DFT results

When a sheet of TiSSe (on the lattice of SnSSe) is calculated with hybrid DFT (HSE06), the computed band gap is 1.07 eV.
We ran DFT (PBEsol) on Hg$_{2}$Cd$_{3}$S$_{4}$Se (R3m) (using the Hg$_{2}$Zn$_{3}$S$_{4}$Se cell parameters) and found that its computed band gap is 0.00 eV.
We ran DFT (r2SCAN) on the magnesium indium aluminum oxide MgInAlO$_{4}$ (R3m) (uniaxial strain ε = +2% along [1-100]) and found that its computed band gap is 3.26 eV.
When the cadmium mercury sulfide CdHgS$_{2}$ (P-4m2) is calculated with GW (G₀W₀@PBE), the computed band gap is 0.72 eV.
When the tantalum niobium oxide TaNbO$_{5}$ (Pmc2$_{1}$) (+3% biaxial strain parallel to (010), zero out-of-plane strain) is calculated with HSE06@PBE, the computed band gap is 4.48 eV.
When the scandium aluminum gallium oxide Sc$_{2}$AlGaO$_{6}$ (R3) (+2.4% biaxial strain parallel to (0001), zero out-of-plane strain) is calculated with DFT (PBE), the computed band gap is 3.85 eV.
We ran HSE06@PBE on the magnesium zinc oxide MgZnO$_{2}$ (R3m) (-4.5% biaxial strain parallel to (0001), zero out-of-plane strain) and found that its computed band gap is 3.60 eV. Measurements on Mg0.5Zn0.5O (alloy) find a band gap of 4.5 eV (film, metastable solid solution).
We ran hybrid DFT (HSE06) on Sc$_{2}$Ge$_{2}$Te$_{5}$ (P-3m1) ((11-20) plane strained biaxially by -1%) and found that its computed band gap is 1.02 eV.
We ran DFT (r2SCAN) on In$_{4}$Ga$_{4}$SSe$_{7}$ (P3m1) and found that its computed band gap is 0.89 eV.
When AlBNP (Pmm2) is calculated with r2SCAN+rVV10, the computed band gap is 0.00 eV.
When the barium aluminum tantalum oxide Ba$_{2}$AlTaO$_{6}$ (P4/mmm) is calculated with DFT (PBE) (remark: doubtful), the computed band gap is 0.87 eV.
We ran HSE06@PBE on Sn$_{3}$SSe$_{5}$ (R3) ((0001) plane strained biaxially by +0.75%) and found that its computed band gap is 1.01 eV. Experimentally, unstrained Sn3SSe5 (alloy, P-3m1) has an optical gap of 1.41 eV (300 K, piezoreflectance).
We ran GW (G₀W₀@PBE) on wurtzite MgO (P63mc) and found that its computed band gap is 5.61 eV. Experiment gives MgO (phase not stated) a band gap of 7.8 eV (bulk value, approximate).
We ran HSE06@PBE on the tin zinc oxide SnZnO$_{2}$ (P4mm) and found that its computed band gap is 2.23 eV.
We ran HSE06@PBE on WTeMo2O12 (Cm) (-1.5% biaxial strain in the (001) plane, other dimensions held) and found that its computed band gap is 2.76 eV.
When intermetallic Ni$_{2}$PdIn$_{3}$ (Cmmm) is calculated with DFT (PBEsol), the computed band gap is 0.00 eV.
We ran DFT (PBEsol) on Cd$_{3}$S$_{2}$Se (P3m1) and found that its computed band gap is 0.55 eV.
We ran DFT (PBEsol) on Hf2FePt3 (R-3m) and found that its computed band gap is 0.00 eV.
When tetragonal K$_{2}$SnCl$_{6}$ (uniaxial strain ε = -3% along [001]) is calculated with DFT (r2SCAN), the computed band gap is 3.14 eV.
We ran DFT (r2SCAN) on Pt$_{3}$PdGeSi$_{3}$ (Pm) (+2% [010] uniaxial strain, lateral dimensions fixed) and found that its computed band gap is 0.00 eV.
When MgSbF$_{5}$ (P2$_{1}$/c) ((010) plane strained biaxially by +1.6%) is calculated with PBE+D3, the computed band gap is 4.30 eV.
When the tin silicide SnSi$_{5}$ (P3m1) ((0001) plane strained biaxially by +0.5%) is calculated with PBE0 (remark: doubtful: the step to a band edge, which was taken from another method's bands, may not hold here), the computed band gap is 1.57 eV.
When MnZnTe2 (P-6m2) is calculated with DFT (PBE), the computed band gap is 0.00 eV. In the lab, MnZnTe2 (alloy, F-43m) shows an optical gap of 2.0 eV (UV-vis-NIR absorption edge).
We ran RPBE+D4 on luzonite Ga$_{3}$AlAs$_{4}$ (P-43m) ((001) plane strained biaxially by +1.2%) and found that its computed band gap is 0.92 eV. In experiments on Ga0.75Al0.25As (alloy, F-43m), the band gap is 1.81 eV (film, 300 K, direct, reflectivity).
We ran DFT (r2SCAN) on intermetallic HfAl$_{3}$ (Pm-3m) (using the HfRh$_{3}$ cell parameters) and found that its computed band gap is 0.00 eV. In the lab, unstrained HfAl3 (I4/mmm) shows a band gap of 0 eV (metallic, no gap).
When cubic perovskite PbZrO$_{3}$ is calculated with PW91, the computed band gap is 2.39 eV.
We ran revTPSS on intermetallic CoNi (P4/nmm) and found that its computed band gap is 0.00 eV.
When CsGeCl$_{3}$ (R3m) is calculated with GW (G₀W₀@PBE), the computed band gap is 2.51 eV.
We ran DFT-LDA on the copper thallium telluride Cu$_{2}$TlTe$_{2}$ (I4/mmm) ((001) plane strained biaxially by +0.5%) and found that its computed band gap is 0.00 eV.
We ran rev-vdW-DF2 on AgBiPCl (Pmn2$_{1}$) (uniaxial strain ε = +0.75% along [100]) and found that its computed band gap is 0.67 eV.
We ran GW (G₀W₀@PBE) on 2H-SiC (hexagonal wurtzite as starting point) and found that its computed band gap is 3.17 eV. Experimentally, it has a band gap of 3.2 eV (2H).
We ran HSE06@PBE on a sheet of molybdenum sulfide MoS$_{2}$ (uniaxial strain of +1.6% in the sheet plane, transverse to the shortest primitive vector) and found that its computed band gap is 2.30 eV.